Simulation summary

anatase TiO2 with 1 S for O in 8 formula units, stress-free, space group P1, the ideal anatase cell's axes a ≤ b by DFT (PBEsol) (remark: not checked against measurements; functionals give different space groups) → lattice constant a 3.777 angstrom, lattice constant b 3.839 angstrom, lattice parameter c 9.674 angstrom, formula unit volume Vfu 35.07 Å3, largest departure of a unit-cell angle from 90° 1.0 deg
(Er, H) co-doped anatase TiO2 (1 Er_Ti + 1 H_i in 8 f.u.), minimum-energy configuration among those tried, stress σ = 0, SG Cm, ideal anatase axes a ≤ b by r2SCAN+rVV10 (remark: not checked against measurements) → lattice constant a 3.774 angstrom, lattice constant b 3.815 angstrom, lattice parameter c 9.994 angstrom, formula unit volume Vfu 35.97 Å3, largest departure of a unit-cell angle from 90° 0.3 deg
La-substituted wurtzite Ga0.75Sc0.25N (12.5% cation-site substitution), fully relaxed Ga30Sc12La6N48 supercell, one special quasi-random structure by hybrid DFT (HSE06) (remark: not checked against measurements) → a 3.387 angstrom, lattice constant c 5.281 angstrom
Ca and Ta co-doped wurtzite AlN (25% and 12.5% of cation sites, respectively), fully relaxed Al30Ca12Ta6N48 supercell, one special quasi-random structure by hybrid DFT (HSE06) (remark: not checked against measurements) → a 3.315 angstrom, lattice constant c 5.205 angstrom
Lu-substituted wurtzite AlN (33.3% cation-site substitution), (0001) film, εxx = εyy = -3%, single SQS cell (Al32Lu16N48) by DFT-LDA (remark: not checked against measurements) → a 3.192 angstrom, lattice constant c 5.225 angstrom
BeCu (Pm-3m) by DFT (r2SCAN) → lattice constant a 2.673 angstrom; vs measured: a = 2.7 Å (CsCl type, 298 K)
rock salt Al0.75Sc0.25N with O on 12.5% of the anion sites and compensating vacancies on 4.17% of the cation sites, stress-free, one quasi-random Al34Sc12N42O6 cell by DFT (PBEsol) (remark: not checked against measurements) → a 4.167 angstrom
Sc-substituted wurtzite AlN (8.33% cation-site substitution), fully relaxed Al44Sc4N48 supercell, one special quasi-random structure by hybrid DFT (HSE06) → a 3.143 angstrom, lattice constant c 4.983 angstrom
zinc blende GaN with Li on 8.33% of the cation sites and Nb on 8.33% of the cation sites, stress-free, one quasi-random Ga40Li4Nb4N48 cell by DFT (PBEsol) (remark: not checked against measurements) → a 4.529 angstrom
RhTi2 (I4/mmm) by RPBE → lattice constant a 3.091 angstrom, lattice parameter c 9.931 angstrom; vs measured: a = 3.078, c = 9.882 Å (MoSi2 type)
AlN with dual cation substitution by Mg (16.7%) and Ti (16.7%) in the layered-hexagonal (h-BN-type) phase, layers held planar, fully relaxed Al32Mg8Ti8N48 supercell, one special quasi-random structure by DFT (PBEsol) (remark: not checked against measurements) → a 3.374 angstrom, lattice constant c 4.183 angstrom
FeB-type NiY, b < c < a by DFT (r2SCAN) → lattice constant a 7.191 angstrom, lattice constant b 4.074 angstrom, lattice parameter c 5.486 angstrom; vs measured: a = 7.12 Å (single crystal, single-crystal rotation and Weissenberg X-ray photographs, on the paper's own axes)
Li2AuIn (F-43m) by RPBE → lattice constant a 6.6224 angstrom; vs measured: a = 6.466 Å (diffraction)
rutile TiO2 with 1 In for Ti and 1 V for Ti in 8 formula units, lowest arrangement found, stress-free, space group P1, the ideal rutile cell's axes a ≤ b by DFT-LDA (remark: not checked against measurements) → lattice constant a 4.595 angstrom, lattice constant b 4.601 angstrom, lattice parameter c 2.950 angstrom, formula unit volume Vfu 31.19 Å3, largest departure of a unit-cell angle from 90° 0.3 deg
layered hexagonal Al0.67Sc0.33N (layers constrained to be planar) co-doped with 8.33% Be on the cation sublattice and 8.33% O on the anion sublattice, fully relaxed Al28Sc16Be4N44O4 supercell, one special quasi-random structure by DFT (r2SCAN) (remark: not checked against measurements) → a 3.392 angstrom, lattice constant c 4.341 angstrom
NiAs-type PtBi (P63/mmc) by DFT (r2SCAN) → lattice constant a 4.3787 angstrom, lattice parameter c 5.5443 angstrom; vs measured: a = 4.315, c = 5.49 Å (NiAs type)